- tetragonal RuLaSb [P4/nmm, #129]: r2SCAN meta-GGA calculated VBM–CBM gap 0.00 eV
- CH2-bridged silicon dimer functionalized with H2N (left) and CCH (right): GGA-PBE sum of the strain and steric energies 0.68 eV per dimer
- LuN [Fm-3m]: r2SCAN meta-GGA cell volume per atom 13.3 Å3/atom [lab value: volume 13.53 Å³/atom (diffraction)]
- half-Heusler MgNiBi [F-43m], (111) surface, no spin: r2SCAN meta-GGA surface energy per unit area 0.90 J m⁻²
- tetragonal Rh2RbAs2 [I4/mmm, #139]: GGA-PBE formation energy -0.61 eV/atom
- cubic Y2SrS4 [Fd-3m, #227], H interstitial defect (H_i): r2SCAN, against HSE06's band edges depth of the hydrogen interstitial donor level below the conduction band edge 1.26 eV, acceptor ionisation energy (EA − EV) 2.27 eV, energy separation between the deepest defect level and the nearest band edge 1.26 eV
- Br|Ge1Si1|CH3 at −3% strain with 3.3×10¹² electrons per cm²: VASP (PBE, rigid bands) electric-field-induced change in Eg 76 meV, VG 0.440 V, capacitance-equivalent SiO₂ thickness 1.57 nm
- trigonal Ba2TeF2 [P-3m1, #164]: r2SCAN+rVV10 formation energy -3.30 eV/atom
- delafossite copper aluminum oxide [R-3m, #166]: r2SCAN meta-GGA magnetization M 0.00 μB per atom
- tetragonal lead tellurite [I4mm, #107]: HSE06 hybrid DFT calculated smallest direct gap 3.43 eV
- orthorhombic PtGeS [Pca21, #29], NSP calculation: r2SCAN+rVV10 cell volume per atom 16.9 Å3/atom
- Gd3Y2Pt2Sb [I-42m]: r2SCAN meta-GGA cell volume per atom 26.1 Å3/atom
- zinc-blende magnesium selenide [F-43m, #216]: HSE06 hybrid DFT calculated VBM–CBM gap 3.67 eV [lab value: band gap 4.05 eV (zinc blende, 300 K)]
- YPt6B2 [R-3m]: r2SCAN meta-GGA cell volume per atom 15.3 Å3/atom
- rhombohedral SnGa2Pd2Mg [R3m, #160]: DFT-LDA cell volume per atom 18.3 Å3/atom
- TaC on 2.5 nm HfO2 and 0.5 nm SiO2, oxygen plane with 3 N, contact plane with 1 Mo and 3 Ru: GGA-PBE work of separation per unit area 4.91 J m⁻²